Calculated properties

Q: What does PBE+D3 give for a free-standing 2D crystal of Sb2SeTe2 (+1.5% biaxial strain in its plane) (remark: doubtful)?
A: The EA is 4.9 eV.

In experiments on Sr2CaMoO6 (P21/c) at ambient pressure, the optical gap is 2.7 eV (at room temperature, from the onset of optical absorption).
Task: estimate the optB88-vdW result for Sr2CaMoO6 [Fm-3m, no. 225] (at 2 GPa).
Answer: computed smallest valence-to-conduction band gap at the same k-point 2.227 eV

Q: What does PET-OMat-S (machine-learned potential) give for a free-standing 2D crystal of Zr2SnPtSe8 (-0.8% uniaxial strain along a shortest lattice vector)?
A: The energy relative to the unstrained structure is 0.383 meV/atom and the in-plane uniaxial stress (+ tensile, − compressive) is -0.359 N/m.

Task: estimate the LAK result for cobalt ditelluride [P-3m1, no. 164].
Answer: N(EF) 0.413 states/eV per atom and average vF 6.739 10⁵ m/s

Q: What does optB88-vdW give for LiAu2 [P-3m1]?
A: The elastic-constant Debye temperature TD is 171.4 K.

Q: What does DFT-PBE give for La3TlC [Pm-3m, no. 221]?
A: The volume is 29 Å³/atom.

Task: estimate the DFT-PBE result for YFeCu [Imma, no. 74].
Answer: spin polarisation near the Fermi level -51.75 % and highest spin moment of any atom 1.794 μB

Q: What does WC give for Al2Cu [P4/mmm, no. 123]?
A: The density of states within about 0.2 eV of the Fermi energy is 0.309 states/eV per atom.